Simulation summary

PET-OMAD-S (machine-learned potential) gives W3Ta3B2P2 (space group Amm2, orthorhombic) a formation energy of -0.49 eV/atom.

vdW-DF-cx predicts that the (010) surface of Fe5CoNi2 (space group Cmm2) (7.7 Å film) has a calculated band gap of 0.00 eV.

GGA-PBE predicts that KPb2 (space group Fd-3m, cubic) (remark: doubtful) has a density of states within about 0.4 eV of the Fermi level of 0.673 states/eV per atom.

GGA-PBE predicts that the (100) facet of CdHfAs2O8 (space group I-4m2, tetragonal) (3.4 Å thin film) has a calculated band gap of 2.00 eV.

GGA-PBEsol gives MgAuGa (space group P-62m, hexagonal) a density of states within about 0.4 eV of the Fermi level of 0.292 states/eV per atom.

GGA-PBE predicts that the (010) facet of FeCoB (space group Pbcm, orthorhombic) (5.0 Å thin film) has a work function of 3.80 eV.

HSE06@PBE predicts that the (110) facet of Cs3BrI2 (space group P4/mmm, tetragonal) (12.5 Å thin film) has an ionization energy of 5.74 eV.

r2SCAN meta-GGA predicts that S-site P in ordered Cs0.5Li1.5S (space group P-3m1, trigonal) (1 of 12 replaced) has a net spin moment of the cell of 1 μB and a largest spin moment on one atom of 0.347 μB.

GGA-PBE gives the neutral Cu self-interstitial in LaCuOSe (lanthanum copper oxyselenide) (space group P4/nmm, tetragonal) (supercell size: 32 atoms) a largest shift of a host atom of 2.059 Å.

AM05 predicts that the (001) facet of ordered Si0.5Ge0.5 (space group C2/c, monoclinic) (film thickness: 11.1 Å, termination: H) has a calculated smallest direct gap of 1.175 eV.

r2SCAN meta-GGA predicts that SnPbS2 (space group P4/mmm) has a shear modulus (Hill average) of 31.82 GPa, a Young's modulus (Hill average) of 80.76 GPa, an energy of mixing from PbS and SnS in the Fm-3m structure of 8.238 meV/atom, a Poisson's ratio (Hill average) of 0.269, a longitudinal speed of sound in a polycrystal of 3.996 km/s and a transverse speed of sound in a polycrystal of 2.246 km/s.

MACE-MPA-0 (machine-learned potential) gives GaAs (gallium monoarsenide) (space group Cmc21, orthorhombic) a volume of 23.7 Å³/atom. As measured, GaAs (F-43m) has a volume of 22.59 Å³/atom (diffraction).

r2SCAN+rVV10 predicts that a neutral Mo-site vacancy (next to 4 S and 2 Se) in WMo3S5Se3 (space group Pm, monoclinic) (supercell size: 24 atoms, reference: pure elements) (remark: doubtful: it includes the strain energy of another functional's geometry) has a formation energy of 5.99 eV.

revPBE predicts that the (100) surface of Sr3Hg2 (space group P4/mbm) (13.7 Å film) has a calculated band gap of 0.00 eV.

DFT-LDA gives a neutral Cl-site vacancy in ZrPCl (space group P3m1, trigonal) (biaxially strained by +0.8% in the (0001) plane, cell of 27 atoms) (remark: doubtful) a net spin moment of the cell of 0.000 μB and a largest spin moment on one atom of 0.000 μB.

r2SCAN+rVV10 predicts that a two-dimensional structure of ScGe2SbS5 (space group P3m1, trigonal) (1-layer) has a calculated band gap of 0.93 eV.

GGA-PBE predicts that LaSi (lanthanum monosilicide) (space group Cmcm, orthorhombic) has a density of states within about 0.4 eV of the Fermi level of 0.691 states/eV per atom.

GGA-PBEsol predicts that ordered W0.5Mo0.5O3 (space group P21, monoclinic) has a formation energy of -2.10 eV/atom.

DFT-LDA gives the (11-20) facet of ilmenite-type magnesium metagermanate (7.4 Å thin film) a calculated smallest direct gap of 2.546 eV. Experiment gives bulk MgGeO3 (Pbca) an optical gap of 5.68 eV (polycrystal, 295 K, diffuse reflectance).

DFT-LDA predicts that TiNbO4 (space group Cmmm) (remark: doubtful) has a density of states within about 0.4 eV of the Fermi level of 0.471 states/eV per atom.

GGA-PBE gives In4GaP2As3 (space group Imm2, orthorhombic) a formation energy of -0.25 eV/atom.

r2SCAN meta-GGA gives a neutral Si-site vacancy (next to 9 Si, 1 Ti, 1 W and 3 Zr) in ZrTiWSi6 (space group P2, monoclinic) (supercell size: 36 atoms) a mean outward shift of the defect site's first shell of neighbours of -0.007 Å and a largest shift of a host atom of 0.129 Å.

rSCAN predicts that SnGe2SeTe2 (space group P3m1, trigonal) has a calculated smallest direct gap of 0.659 eV.

GGA-PBEsol gives niccolite (nickel monoarsenide) a lattice constant a of 3.607 Å, a lattice constant c of 4.957 Å, a density of 7.947 g/cm³, a mean distance to the nearest neighbour of 2.423 Å and a shortest distance between two atoms of 2.423 Å. As measured, it has a = 3.602, c = 5.009 Å (nickeline) and a density of 7.8 g/cm³ (niccolite).